DFT results

According to DFT (r2SCAN), Na5O8SV (space group P21) has an atomic volume of 14.7 Å³ per atom.
According to DFT (r2SCAN), thallium(I) oxide (Tl2O) (space group R-3m) has an atomic volume of 24.0 Å³ per atom. In experiments on it, the volume is 22.51 Å³/atom (diffraction).